{"compound": "lead magnesium tungstate (Pb₂MgWO₆)", "space_group": "Pa3̄", "method": "DFT-r2SCAN", "atomic volume [Å^3/atom]": 12.8, "experiment": "Pb2MgWO6 (Pnma): volume = 12.88 Å³/atom (diffraction)"}
{"compound": "PbTi2SnO6", "space_group": "R3m", "system": "(11-23) surface", "method": "DFT-r2SCAN", "E_surf [J m-2]": 0.83}
{"compound": "Na2TaH6", "space_group": "P-62m", "method": "DFT-r2SCAN", "density ρ [g/cc]": 4.62, "E_hull (compound itself excluded from the hull) [meV atom⁻¹]": -16, "cohesive energy of the solid [eV per atom]": 2.91, "DOS at the Fermi level [per eV per atom]": 0.26}
{"compound": "MgF2", "space_group": "Pa-3", "method": "DD-r²SCANH", "offset of the lowest direct gap above the band gap computed with DD-r²SCANH [eV]": 0.00}